Computed values

| Compound | Symmetry | Method | Heat of formation [eV/atom] | observed |
|---|---|---|---|---|
| gamma′-V2O5 | Pnma | r2SCAN+rVV10 | -2.48 | V2O5 (Pmmn): formation enthalpy -1550 kJ/mol (298 K, Kubaschewski thermochemical tables) |
| Zr$_3$ReIn$_2$ | No. 123 | DFT-PBEsol | -0.33 | - |
| LiSbP2Se6 | P2_1 | r2SCAN+rVV10 | -0.37 | - |
| Co$_2$MnIn | No. 225 | DFT-r2SCAN | 0.03 | - |